{"formula": "cubic RuBaO3", "xc": "PBEsol", "remark": "doubtful", "magnetization M [μ_B/atom]": 0.33, "measured": "saturation moment per atom 0.16 μB (3C cubic perovskite)"}
{"formula": "Pd3Pt3Fe2", "sg": "P4mm", "xc": "PBEsol", "formation enthalpy [eV per atom]": -0.13}
{"formula": "Cd2ZnS2Se", "sg": "P3m1", "xc": "PBE+D3(BJ)", "formation enthalpy [eV per atom]": -0.68}
{"formula": "MnLiAsO4", "sg": "Pnma", "case": "uniaxially strained by -0.5% along [001]", "xc": "PBE", "remark": "not the ground state", "harmonic mean of the directional hole effective masses [m0]": 2.192, "largest atomic spin magnetic moment [μB]": 4.136, "E(ε) − E(0) [meV per atom]": 0.120, "stress along the uniaxial loading direction (positive for tension) [GPa]": -0.676}
{"formula": "CoFeB", "sg": "Ima2", "xc": "r2SCAN", "magnetization M [μ_B/atom]": 1.21}
{"formula": "19H-SiC", "case": "ε_biax = +2.4% in the (0001) plane, all other strains zero", "xc": "PBE", "harmonic mean of the directional hole effective masses [m0]": 0.525, "E(ε) − E(0) [meV per atom]": 20.87, "⟨σ∥⟩ (tension positive) [GPa]": 12.68, "measured": "unstrained SiC (α, P63mc): hole mass 1 m_e (weighted average)"}
{"formula": "Al2AgNi", "sg": "R3m", "case": "ε_biax = +3% in the (0001) plane, all other strains zero", "xc": "EAM (force field)", "remark": "doubtful: it relaxed to a cell whose proportions differ from the given one's by over 8%", "E(ε) − E(0) [meV per atom]": 20.50, "⟨σ∥⟩ (tension positive) [GPa]": 6.422}
{"formula": "Ru2Pt2GeSi3", "sg": "Pm", "case": "(001)-plane biaxial strain: -1.5%", "xc": "PBEsol", "remark": "doubtful", "average DOS within approximately ±0.2 eV of the Fermi level [states/eV per atom]": 0.108}
{"formula": "Sn2Co3Mn3", "sg": "P-4m2", "case": "(001)-plane biaxial strain: -0.8%", "xc": "MACE-MPA-0 (machine-learned potential)", "average volume per atom [Å³ per atom]": 13.9}
{"formula": "MoNbSSe3", "sg": "P3m1", "xc": "r²SCAN+rVV10", "a [Å]": 3.353, "lattice parameter c [Å]": 25.61, "density [g/cc]": 6.096, "avg. NN distance rNN [Å]": 2.524}
{"formula": "HfSi2O6", "sg": "C222", "case": "sheared by +5.4% between the [100] and [010] axes", "xc": "HSE06@PBE", "calculated lowest direct band-gap energy E_dir [eV]": 6.973}
{"formula": "Ga2AsP", "sg": "Cm", "case": "+2% uniaxial strain along [001], other dimensions held", "xc": "revPBE+D3", "harmonic mean of the directional hole effective masses [m0]": 0.182}
{"formula": "hexagonal close-packed Zr", "xc": "optB88-vdW", "lowest zone-centre optic mode frequency (negative when imaginary) [1/cm]": 61.93}
{"formula": "AlGaZnO4", "sg": "Imma", "case": "(100)-plane biaxial strain: +1.5%", "xc": "PBE0@PBE", "calculated lowest direct band-gap energy E_dir [eV]": 5.572}
{"formula": "In2Sc2YN5", "sg": "Cmcm", "xc": "PET-OMAD-S (machine-learned potential)", "isotropic aggregate VS [km/s]": 4.156, "Debye temperature derived from elastic moduli [K]": 592.8}
{"formula": "BiSbS3", "sg": "Cm", "xc": "PBE+D3(BJ)", "density [g/cc]": 5.856, "avg. NN distance rNN [Å]": 2.570, "a [Å]": 14.24, "b-axis lattice constant [Å]": 3.848, "lattice parameter c [Å]": 8.863, "conventional unit cell angle β [°]": 94.15}